According to CHGNet 0.3.0 (machine-learned potential), tetragonal FePdOTe (P4/nmm, No. 129) (remark: doubtful: it relaxed to a cell whose proportions differ from the given one's by over 8%) has a bulk modulus B of 81 GPa. At the r2SCAN+rVV10 level, the tetragonal Co4RuZr5 (110) surface (P4/mmm, No. 123) (9.0-Å-thick slab) (remark: doubtful: it includes the strain energy of another functional's geometry) shows a surface energy σ of 2.27 J/m2. At the r2SCAN+rVV10 level, iridium at the indium position (site 2 of 2) in rhombohedral In3Te4 (R-3m, No. 166) (site fraction 1/12) shows a D(E) averaged from about 0.4 eV below to about 0.4 eV above EF of 0.199 states/eV per atom. In experiments on bulk CaSi2 (6-layer polytype, R-3m), the band gap is 0 eV (metallic, no gap). At the mBEEF level, the 6R-CaSi2 (11-20) surface (3.9-Å-thick slab) shows a calculated electronic band gap of 0.00 eV.